Computed values

Formula & Symmetry & Theory & Result & lab value \\
\hline
As3 V2 Zr3 & No. 129 & r2SCAN+rVV10 & crystal density 7.17 g/cm^3; E$_{compound}$ − E$_{competing}$ phases 19 meV/atom; E$_{coh}$ 5.69 eV atom⁻¹; D(E$_{F}$) 0.46 per eV per atom & - \\
potassium arsenite & No. 57 & r2SCAN+rVV10 & mean atomic volume 17.3 Å³ per atom & volume 18.03 Å³/atom (diffraction) \\